Calculated properties

trigonal Ge2SbScTe5 [P3m1], under biaxial strain of -1.5% in the (0001) plane by rev-vdW-DF2 => mean electron effective mass 0.56 electron masses
β-Sn [I41/amd], under biaxial strain of +1% in the (001) plane by PW91 => volume 29.3 Å³ per atom [experiment: unstrained Sn (I41/amd): volume 27.06 Å³/atom (298 K, diffraction)]
orthorhombic B2Ru [Fddd] by PBE => density 7.571 g/cm³, mean distance to the nearest neighbour 2.026 Å, lattice constant a 3.990 Å, lattice constant b 6.625 Å, lattice constant c 8.145 Å, mean distance from the B site to its 10 nearest neighbours 2.309 Å [experiment: B2Ru (Pmmn): density 7.567 g/cm³ (X-ray)]
C2Ca-I by PBE (remark: without LO-TO splitting) => highest zone-center phonon frequency 1861 cm⁻¹ [experiment: highest zone-centre phonon 1864 cm⁻¹ (powder, Raman at room temperature)]
rhombohedral Ag3BO3 [R32] by r2SCAN+rVV10 => computed band gap 0.00 eV
tetragonal ordered Sc0.6Ga0.4N [I4/mmm], under biaxial strain of +2.4% in the (001) plane by HSE06 => computed band gap 1.57 eV
triclinic AgF6Pb [P-1], in the AgSnF6 lattice by PBE => mean distance to the nearest neighbour 2.084 Å, mean distance from the Pb site to its 6 nearest neighbours 2.111 Å
wurtzite BeTe, under biaxial strain of -0.75% in the (0001) plane by GFN1-xTB (tight binding) => energy relative to the unstrained cell 1.623 meV/atom, mean in-plane stress, positive in tension -1.654 GPa
trigonal Ga3In3P4Sb2 [P3m1] by PET-OMat-S (machine-learned potential) => volume 26.6 Å³ per atom
tetragonal Al8Cu2NiTi [P422] by PBEsol => lattice constant a 6.053 Å, lattice constant c 4.944 Å, density 4.120 g/cm³, mean distance to the nearest neighbour 2.509 Å, shortest distance from Cu to its first shell of neighbours 2.472 Å, longest distance from Cu to its first shell of neighbours 2.614 Å
ZnLa2P2Te [P-6m2], -0.75% biaxial strain in the (0001) plane by PBE => volume 33.4 Å³ per atom
triclinic ordered Hf0.5Ti0.5Br2.5Cl1.5 [P1], under biaxial strain of -1.5% in the (001) plane by PET-OMAD-S+D3(BJ) (machine-learned potential) => energy relative to the unstrained cell 1.470 meV/atom, mean in-plane stress, positive in tension -0.607 GPa
hexagonal MoRuSi [P-62m] by PET-OMat-S (machine-learned potential) => volume 14.1 Å³ per atom
trigonal Pt3SSe5 [P3m1], under biaxial strain of +1% in the (0001) plane by rVV10 => computed band gap 0.00 eV
monoclinic ordered InP0.5As0.25Sb0.25 [Cm] by PET-OMAD-S (machine-learned potential) => elastic Debye temperature 237.3 K
rhombohedral ordered Cs0.5Li0.5TaO3 [R3m] by PBEsol => volume 13.2 Å³ per atom
KLaTi2O6 [P4/mmm], +2% biaxial strain in the (001) plane, other dimensions held by LDA => computed smallest direct gap 1.903 eV
VWTaC3 [P3m1] by PET-OMAD-S (machine-learned potential) => formation energy -0.33 eV per atom
trigonal C2Si [P-3m1], under biaxial strain of -1% in the (0001) plane by non-SCC DFTB (tight binding) => energy relative to the unstrained cell 3.509 meV/atom, mean in-plane stress, positive in tension -6.149 GPa
Ga5AlP3As3 [Pm], +2.4% biaxial strain in the (010) plane by GFN1-xTB (tight binding) => energy relative to the unstrained cell 10.22 meV/atom, mean in-plane stress, positive in tension 2.915 GPa
monoclinic ordered PbS0.5Se0.5 [P2/m] by PET-MAD-S 1.6 (machine-learned potential) (remark: without LO-TO splitting) => highest zone-center phonon frequency 201 cm⁻¹
3R-AlCuO2 by PBEsol => volume 9.9 Å³ per atom [experiment: volume 10.04 Å³/atom (diffraction)]
tetragonal IrO2S2Sr2 [I4/mmm] by PBE => computed band gap 0.00 eV
hexagonal STi [P63/mmc], under biaxial strain of +2.25% in the (0001) plane by PBE => computed band gap 0.00 eV
orthorhombic Hf2KLuSe6 [Amm2] by HSE06@PBE => computed band gap 1.02 eV
rhombohedral ordered AlP0.25As0.75 [R3m], under biaxial strain of +1.5% in the (0001) plane by PBEsol => strain normal to the (0001) plane -0.771 %
Pt, under 4.5 GPa pressure by revTPSS => density of states within about 0.2 eV of the Fermi level 1.712 states/eV per atom, mean Fermi velocity 4.459 10⁵ m/s, Drude plasma energy (mean over directions) 9.013 eV, resistivity times mean free path, ρλ (mean over directions) 3.478 10⁻¹⁶ Ω m² [experiment: Pt (Fm-3m) at ambient pressure: plasma energy 5.1 eV]
trigonal Cd6S5Te [P3m1] by SevenNet-l3i5 (machine-learned potential) => formation energy -0.59 eV per atom
rhombohedral AlLaO6ScY [R3] by PW91 => bulk modulus 122 GPa
orthorhombic ordered PbS0.25Se0.25Te0.5 [Pmm2] by r2SCAN => hole mass (harmonic mean over directions) 0.132 m_e
orthorhombic ordered In0.6Al0.4As [Imm2] by PBEsol => lowest optical phonon at the zone centre (negative if imaginary) 46.94 cm⁻¹
rhombohedral B2NP [R3m] by PET-MAD-S 1.6 (machine-learned potential) (remark: without LO-TO splitting) => highest zone-center phonon frequency 1008 cm⁻¹